MgPb$_{2}$S$_{2}$Se (P3m1) / DFT-LDA / computed smallest direct gap 1.439 eV
Bi$_{2}$OTe$_{2}$ (P4/nmm) / HSEsol / computed smallest direct gap 1.246 eV
LiCdPO$_{4}$ (I-4) / GW (G0W0@PBE) / computed smallest direct gap 6.155 eV
HfSe2 (P42/nmc) / HSE06 hybrid DFT / computed smallest direct gap 0.920 eV; vs experiment: HfSe2 (1T, P-3m1): smallest direct gap = 2.02 eV (reflectivity)